Calculated properties

Formula & Symmetry & Case & Theory & Remark & Mean atomic volume [Å³ per atom] & lab value \\
\hline
Na3LiH4Se4 & P1 & - & GGA-PBEsol & - & 22.4 & - \\
BeZn$_{3}$S$_{4}$ & R3m & - & r²SCAN & - & 18.3 & - \\
NiCuTe & F$\bar{4}$3m & (001)-plane biaxial strain: -3% & HISS+SOC & - & 16.1 & - \\
Sn$_{3}$Pb$_{2}$Si$_{3}$ & Amm2 & - & r²SCAN & - & 30.4 & - \\
LaV$_{2}$CoIr & Cmcm & - & MACE-MPA-0 (machine-learned potential) & doubtful: it relaxed to a cell whose proportions differ from the given one's by over 8% & 17.8 & - \\
barium metatantalate & P$\bar{3}$1m & (11$\bar{2}$0)-plane biaxial strain: -3% & r²SCAN & - & 15.1 & - \\
Mg$_{2}$SSe & R$\bar{3}$m & under 2.5 GPa & mBEEF & - & 18.2 & - \\
RhSbSe & P2$_{1}$3 & - & PET-MAD-S 1.6 (machine-learned potential) & - & 20.1 & - \\
Na$_{2}$InBiCl$_{6}$ & R3 & - & r²SCAN & - & 29.1 & - \\
HfTi$_{2}$Te$_{6}$ & P$\bar{3}$1m & - & DFT-LDA & - & 25.7 & - \\
InGaS$_{3}$ & Cmc2$_{1}$ & ε_[100] = -2%, uniaxial & r2SCAN+D3(BJ) & - & 22.1 & - \\
beta-tungsten carbide & - & - & DFT-LDA & - & 10.0 & WC (P-6m2): volume 10.38 Å³/atom (diffraction) \\
SnGe$_{3}$ & Cm & - & HISS+SOC & - & 25.3 & - \\
Mg$_{4}$Ag$_{3}$PtSb$_{4}$ & P$\bar{4}$3m & - & r²SCAN & - & 22.3 & - \\
α-titanium & P6$_{3}$/mmc & (10$\bar{1}$0)-plane biaxial strain: +1% & spline MEAM (force field) & - & 17.6 & unstrained Ti (P63/mmc): volume 17.66 Å³/atom (diffraction) \\
KLi4NBr2 & R-3m & - & PBE0-1/3 & - & 18.1 & - \\